DFT results

Within DFT (PBEsol), neutral In_Ga in ScIn2GaO6 (space group R3) (40-atom cell, from the pure elements) is found to have a defect formation energy of 0.74 eV.

Within DFT (PBE), Al5GaAs4Sb2 (space group Cm) is found to have a bulk modulus of 59 GPa.

Within PET-OMAD-S (machine-learned potential), HfTa4C5 (space group C2/m) (remark: without LO-TO splitting) is found to have a top optical phonon of 674 cm⁻¹.

Si substituting for Ga in zinc-blende GaN (space group F-43m) (1 in 16) was studied in DFT (PBEsol), where its lattice constant a equals 4.498 Å, its mean distance from the doped site to its 4 nearest neighbours equals 1.786 Å and its change in volume per atom equals -0.122 %.

TiWTa2Ge4Si4 (space group C222) was studied in DFT (r2SCAN), where its density of states within about 0.4 eV of the Fermi level equals 0.327 states/eV per atom and its energy of mixing from TiTaGe2Si2 and WTaGe2Si2 in the F222 structure equals -1.149 meV/atom.

Measurements on ZrO2 (P21/c) find a formation enthalpy of -1097.5 kJ/mol (baddeleyite, 298.15 K). Within DFT (PBEsol), m-zirconia is found to have an energy of formation of -3.56 eV per atom.

Within DFT (PBEsol), the (110) surface plane of CaH2 (calcium hydride) (space group Fm-3m) (17.1 Å film) is found to have an electron affinity of 2.43 eV.

Within rev-vdW-DF2, SrAlGa3 (space group I-4m2) (remark: doubtful: it includes the strain energy of another functional's geometry) is found to have an energy of formation of -0.41 eV per atom.

Within DFT (PBEsol), the (101) surface plane of Ta2Si (ditantalum silicide) (space group I4/mcm) (9.7 Å film) is found to have a surface energy of 2.88 J/m².

The (110) surface of ZrPtSi (space group F-43m) (10.7 Å film) was studied in PET-OMat-S+D3(BJ) (machine-learned potential), where its surface energy equals 2.39 J/m².

A sheet of SnHfO3 (space group R-3) (2 layers) was studied in DFT-LDA, where its mean electron mass equals 1.06 electron masses.

Within DFT (PBE), the (010) surface of Li3Zn2SbO6 (space group C2/m) (9.2 Å film) is found to have an ionization potential of 5.72 eV.

Within DFT (PBEsol), ordered Mg0.5Zn0.5Se (space group R3m) is found to have an energy of formation of -0.92 eV per atom.

Within SevenNet-0 (machine-learned potential), In3NAsSb (space group P3m1) is found to have a bulk modulus of 51 GPa.

Within DFT (PBE), a (001) thin film of ScAg2 (about 14 Å thick) is found to have a density of states within about 0.2 eV of the Fermi level of 0.721 states/eV per atom.

ordered Hf0.5Ti0.5Si (110) (space group Pmc21) (9.0 Å film) was studied in DFT (PBEsol) (remark: doubtful: it includes the strain energy of another functional's geometry), where its surface energy equals 2.29 J/m².

In the lab, bulk Ga2O3 (α, corundum, R-3c) shows a band gap of 5.1 eV. corundum-type gallium oxide (0001) (6.7 Å film) was studied in HSE06@PBE, where its computed band gap equals 4.87 eV.

Al_Pt (next to 6 Se) in Pt3S2Se4 (space group P-3m1) (1 in 12) was studied in PBE+D3(BJ), where its density of states within about 0.4 eV of the Fermi level equals 0.190 states/eV per atom.

CaF2-type nickel disilicide (111) (15.7 Å film) was studied in DFT-LDA (remark: doubtful: it includes the strain energy of another functional's geometry), where its surface energy equals 1.30 J/m².

In the lab, PdGe (Pnma) shows a = 5.782, b = 3.481, c = 6.259 Å (diffraction, on the paper's own axes). MnP-type PdGe (space group Pnma) was studied in DFT (PBE), where its lattice constant a equals 5.849 Å, its lattice constant b equals 3.583 Å, its lattice constant c equals 6.339 Å, its density equals 8.954 g/cm³, its mean distance to the nearest neighbour equals 2.523 Å and its shortest distance between two atoms equals 2.523 Å.

CoPtGe2 (100) (space group Pmn21) (5.4 Å film) was studied in r2SCAN+rVV10, where its density of states within about 0.2 eV of the Fermi level equals 0.660 states/eV per atom.

A neutral Mo-on-S antisite (site 1 of 3) in TaMoS3Se (space group P3m1) (24-atom cell, from the pure elements) was studied in DFT (PBE) (remark: doubtful: it includes the strain energy of another functional's geometry), where its defect formation energy equals 4.14 eV.

Cd8S4Se3Te (space group Pm) was studied in Stillinger-Weber (force field), where its volume equals 26.9 Å³ per atom.

FeCo2Si6 (space group P-3m1) was studied in DFT (PBEsol), where its volume equals 12.6 Å³ per atom.

Neutral V_N (site 1 of 3) in Ga2NP (space group P3m1) (36-atom cell, from the pure elements) was studied in PBE+D3 (remark: doubtful: it includes the strain energy of another functional's geometry), where its defect formation energy equals 2.79 eV.

Within HSEsol, MgCdZn2O4 (010) (space group Amm2) (4.0 Å film) is found to have a computed band gap of 0.00 eV.

A two-dimensional crystal of Sb2Se3 (antimony selenide) was studied in GLLB-SC, where its computed band gap equals 1.49 eV.

Within DFT (PBEsol), WMn (010) (space group Cmmm) (6.4 Å film) is found to have a density of states within about 0.2 eV of the Fermi level of 1.129 states/eV per atom, a spin polarisation near the Fermi level of 13.72 % and a largest spin moment on one atom of 1.665 μB.

Zn_Ga in ordered Ga0.25In0.75N (space group P-43m) (1 in 4) was studied in DFT (PBE), where its substitution energy equals 2.08 eV.

The (001) surface of FeB (space group Pnma) (5.9 Å film) was studied in DFT (PBEsol), where its density of states within about 0.2 eV of the Fermi level equals 0.606 states/eV per atom, its spin polarisation near the Fermi level equals -51.17 % and its largest spin moment on one atom equals 1.906 μB.

Within RPBE, WRuO4 (space group Cmmm) (remark: doubtful: it includes the strain energy of another functional's geometry) is found to have an energy of formation of -1.35 eV per atom.

A (110) thin film of AuGaAl (about 11 Å thick, with Mg for the outermost Al) was studied in DFT (PBEsol), where its mean distance to the nearest neighbour equals 2.591 Å, its height between the outermost atoms equals 9.334 Å and its distance from a replaced site to the nearest atom of the rest of the film equals 2.732 Å.